Simulation summary

Crystal, Space group, Theory, Cell volume per atom [Å3/atom], experimental value
TlBr, F-43m, DFT-r2SCAN, 51.1, TlBr (Pm-3m): volume 31.52 Å³/atom (diffraction)
RuNiAl4, R-3m, DFT-PBE, 16.2, -